| Formula | Symmetry | Functional | Result | experiment |
|---|---|---|---|---|
| Pb₂HgCrO₆ | P-1 | r²SCAN+rVV10 | average volume per atom 16.4 Å³ per atom | volume = 16.56 Å³/atom (293 K, diffraction) |
| Sr3In(BO3)3 | R-3 | DFT (r2SCAN) | magnitude of the B quadrupole coupling constant 2.67 MHz; highest nuclear quadrupole resonance frequency of boron 1.34 MHz | - |
| RhAg₂Au₈ | C2/m | DFT (r2SCAN) | density of states at the Fermi level with spin-orbit coupling 0.36 per eV per atom | - |
| Na₂BaP₂O₇ | R32 | DFT (r2SCAN) | mh (∥ ab) 7.8 m0; hole effective mass along the c axis 23 m0 | - |
| CrCo2Ni5 | Pbam | DFT (r2SCAN) | average volume per atom 10.9 Å³ per atom | - |
| SrZrWO₆ | P-31c | DFT (r2SCAN) | energy separation between the two highest valence bands 0.00 eV | - |
| Sr₂PdAu₄Ga₃ | P-4m2 | DFT (r2SCAN) | volume-normalised absorption cross-section of a small spherical particle in water over 400–700 nm 25 μm²/μm³; volume-normalised absorption cross-section of a small spherical particle in water over 700–1350 nm 4.9 μm²/μm³ | - |
| double perovskite NaLa₂OsO₆ | - | DFT (r2SCAN) | CB effective mass me* at 27° from the a* direction 2.7 m0; conduction-band effective mass along b 5.9 m0; me* at 7° from [10−1] 12 m0 | - |
| CaP2O6 | C2/c | DFT (r2SCAN) | dNN(P–O) 1.48 Å; dNN(Ca–O) 2.24 Å | - |
| Sr5Sb3F | I4/mcm | r²SCAN+rVV10 | F-site Vzz 0.156 ×10²¹ V/m²; (Vxx − Vyy)/Vzz at the F site 0.00 | - |
| BaV₂SiO₈ | P-3 | r²SCAN shifted to the HSE06 gap | n(0) 1.96; electronic contribution to the dielectric constant 3.83; refractive index n (λ = 589 nm) 2.01; birefringence in the long-wavelength limit 0.036; birefringence (λ = 589 nm) 0.036; νd 27 | - |
| In3Al2F9 | R-3c | DFT (r2SCAN) | dNN(Al–F) 1.75 Å; dNN(In–F) 2.57 Å | - |